Calculated properties

Formula & Space group & Case & Functional & Remark & Calculated smallest direct gap [eV] & measured \\
\hline
KLaTi2O6 & Amm2 & +1% biaxial strain in the (001) plane & RPBE & - & 2.762 & - \\
MgTiO$_3$ (magnesium titanium oxide) & C2/m, #12 & +1.5% equibiaxial strain in (001) & HSE & - & 4.615 & unstrained MgTiO3 (geikielite, R-3): band gap 3.7 eV \\
wurtzite BeS & - & - & LDA & - & 5.008 & - \\
C40 MoSi$_2$ & - & - & revPBE & doubtful: the gap is so narrow that the bands may be crossed or inverted & 0.513 & - \\
BaCdBiF (barium cadmium bismuth fluoride) & P4/nmm, #129 & ε_[001] = +1%, uniaxial & PBE0@PBE & - & 1.471 & - \\
BaSrHf2O6 & Fm-3m & - & GGA-PBEsol & doubtful & 3.709 & - \\
NaNbO3 & Amm2 & -1% uniaxial strain along [010] & WC & - & 2.931 & unstrained NaNbO3 (Pbcm): smallest direct gap 4.45 eV (295 K, spectroscopic ellipsometry) \\
ZrSi$_5$N$_8$ & I$\bar{4}$, #82 & lattice parameters set to GeSi$_5$N$_8$ values & GLLB-SC & - & 6.053 & - \\
ScGa$_3$Al$_2$N$_6$ (scandium gallium aluminum nitride) & Cm, #8 & - & optB88-vdW & - & 2.770 & - \\
alpha-WO$_3$ & P4/nmm, #129 & shear strain of +4.5% between the [001] and [110] directions & WC & - & 0.523 & unstrained WO3 (P21/c): smallest direct gap 3.5 eV (direct optical gap, photoelectrochemical) \\
HfSn3O8 & Pmm2 & - & GGA-PBE & - & 1.474 & - \\
β-Li$_2$SO$_4$ & - & ε_[010] = -3%, uniaxial & RPBE & - & 5.945 & - \\
ordered Sn$_{0.2}$Si$_{0.8}$C & R3m, #160 & (0001) biaxial strain, ε$_∥$ = +1%, ε$_⊥$ = 0 & PBE+D3 & - & 2.796 & - \\
ZrPtS$_4$ (zirconium platinum sulfide) & C2/m, #12 & - & HSE & - & 1.692 & - \\
TiO$_2$ (titanium oxide) & P3$_2$21, #154 & +1.2% equibiaxial strain in (11$\bar{2}$0) & HSE & - & 5.089 & unstrained TiO2 (anatase, I41/amd): smallest direct gap 3.98 eV (experiment quoted from earlier work) \\
Na$_2$In$_2$GeS$_6$ & Cc, #9 & +1.6% [001] uniaxial strain, lateral dimensions fixed & PBEsol+D3(BJ) & - & 2.264 & unstrained Na2In2GeS6 (Cc): band gap 3.17 eV (powder, 298 K, UV-vis diffuse reflectance) \\